First-principles data

At the r2SCAN level, rhombohedral LaAlO3 (space group R-3c) (+0.8% uniaxial strain along [0001]) shows a cell volume per atom of 11 Å³/atom. In experiments on unstrained LaAlO3 (R-3c), the volume is 10.85 Å³/atom (diffraction).

According to PBEsol, SrTiIrGa (space group F-43m) (remark: doubtful: two programs disagree under PBEsol) has a CBM effective mass of 0.92 m0.